Compound	Space group	Functional	Result	experiment
hexagonal RhSbSr	No. 187	DFT (LDA)	E_f -0.68 eV/atom	-
Sc2NbMoC4	R-3m	linear response in PBEsol	total EPC strength 0.84	-
epsilon-OTi	-	DFT (PBEsol)	electrical resistivity at 300 K 23.7 uOhm cm	OTi (NaCl type, Fm-3m): resistivity 300 μΩ cm (300 K)
Li2Ga3SbO8	R-3m	DFT (r2SCAN)	E_f -2.03 eV/atom	-
cubic CsF3Tl	No. 225	r2SCAN+rVV10	density 6.12 g/cc; cohesive energy 3.63 eV/atom	-
tetragonal GaGeTe2Zr2	No. 115	DFT (r2SCAN)	E_f -0.85 eV/atom	-
hexagonal AgCaGe	No. 189	PET-OMAD, Reuss's bound at 300 K (on a structure that the potential relaxed and DFT didn't)	Reuss bulk modulus at 300 K from a machine-learning interatomic potential 55 GPa	-
hexagonal LaMg2	No. 194	phonons alone in PBEsol, at 300 K	electron mean free path λ (300 K) 1.5 nm	-
γ-AgMgSb	-	PBEsol with the coupling to phonons	Sommerfeld constant γ 1.36 mJ/(mol K²)	-
orthorhombic Ac2Ge2O9Ti	No. 23	DFT (r2SCAN)	V/N 13.5 Å^3/atom	-
cubic GeSb	No. 225	DFT (r2SCAN)	V/N 24.0 Å^3/atom	-
trigonal BaBiIn	No. 164	r2SCAN+rVV10	V/N 37.2 Å^3/atom	-
tetragonal GaMg3	No. 139	DFT (r2SCAN)	V/N 20.1 Å^3/atom	-
scheelite CaO4W	-	DFT (r2SCAN)	V/N 13.0 Å^3/atom	volume 13.02 Å³/atom (298 K, diffraction)
monoclinic Au4P2S6	No. 12	hybrid DFT (HSE06)	calculated Eg 2.15 eV	-
rhombohedral C4ErNb3	No. 166	r2SCAN with the coupling to phonons	electronic specific heat coefficient γ calculated with r2SCAN 11.99 mJ/(mol K²)	-
tetragonal F8LaTa	No. 81	DFT (r2SCAN)	ε∞ (r2SCAN) 2.79	-
orthorhombic CuKS2TeTh	No. 63	r2SCAN, of the electrons alone	optical refractive index 2.305	-
orthorhombic Ge2NiSr	No. 63	r2SCAN+rVV10	E_f -0.57 eV/atom	-
In5As3S3	Pmm2	hybrid DFT (HSE06)	E_f -0.47 eV/atom	-
monoclinic MgTe4Y2	No. 10	r2SCAN+rVV10	net magnetic moment μ 0.00 Bohr magnetons per atom	-
rhombohedral AgScTe2	No. 166	r2SCAN+rVV10	E_f -0.87 eV/atom	-
KScMo2O8	P-3m1	DFT (r2SCAN)	net magnetic moment μ 0.00 Bohr magnetons per atom	-
orthorhombic B4IrRe	No. 25	r2SCAN+rVV10	E_f -0.25 eV/atom	-